Pt2Ag in P3, neutral silver-site vacancy (V_{Ag}) (next to 3 Ag and 9 Pt), 36-atom supercell by r2SCAN meta-GGA → mean outward relaxation of the nearest neighbours around the defect -0.056 Å, largest displacement magnitude among host-lattice atoms 0.068 Å
La2Fe3 in P-3m1 by r2SCAN meta-GGA → length of lattice vector a 4.124 Å, c-axis length 8.183 Å
(010)-oriented orthorhombic bismuth vanadate surface, film 5.9 angstroms in thickness by r²SCAN+rVV10 → E_surf 0.48 J/m^2
Cr2Al3 in P4132, (110) surface, 9.1 Å film by HSE12s → DOS within ~0.2 eV of EF 0.407 states/eV per atom
Sc3RhGa3Si2 in P31m, Zr substituting for Sc, 1 in 9 by SOGGA → DOS within ~0.4 eV of EF 0.365 states/eV per atom
MnRh3Ga2 in P-3m1, (11-20) surface, 8.5 Å film by DFT (PBEsol) → work function Φ 4.77 eV
(100)-oriented CdZn4S2Se3 surface in Imm2, film 5.9 angstroms in thickness by HSE06 hybrid DFT → ionization potential (IP) 6.30 eV
CaLaCuTe3 in Cmcm, neutral Cu-on-Te antisite (6-fold site), 36-atom cell by DFT (PBEsol) → calculated widest band gap in the vicinity of the Fermi level 0.543 eV, calculated energy gap between occupied and unoccupied states 0.000 eV
BaCaAsF in P4/nmm by SevenNet-l3i5+D3(BJ) (machine-learned potential) → formation energy from the elements -2.16 eV/atom
(100)-oriented Ta4Mo surface in I4/m, film 7.3 angstroms in thickness by HSE06 hybrid DFT → work function Φ 4.06 eV
Pd5Ag2Te in I4mm, Br substituting for Te, 1 in 4 by PET-OMAD-S (machine-learned potential) → substitution energy E_sub 1.69 eV
CsAuSe2S in C2/c, (001) surface, 7.0 Å film by DFT-LDA (remark: doubtful: it includes the strain energy of another functional's geometry) → E_surf 0.16 J/m^2
(110)-oriented cesium sodium iron chloride double perovskite surface in Fm-3m, film 7.3 angstroms in thickness by HISS → calculated E_gap 4.04 eV; vs experiment: bulk Cs2NaFeCl6 (cubic ordered double perovskite, Fm-3m): band gap = 2.48 eV (single crystal, 90 K, optical absorption)
(100)-oriented Ca4Pd2N surface in I4/mmm, film 4.7 angstroms in thickness by HSE03 → DOS within ~0.2 eV of EF 0.421 states/eV per atom
Ca4AuAg2In in R-3m, platinum-for-gold substitution (Pt_{Au}), 1 out of 4 by r2SCAN meta-GGA → length of lattice vector a 5.230 Å, c-axis length 25.46 Å, mean dopant-site bond length (CN = 8) 3.071 Å, ΔV_atom/V_atom -0.768 %
VZn5Pt3 in Imm2 by MACE-MPA-0 (machine-learned potential) (remark: doubtful: the cell and its end members may not have kept one structure) → excess enthalpy over a mechanical mixture of I4/mmm VZn8 and I4/mmm VPt8 -308.3 meV atom⁻¹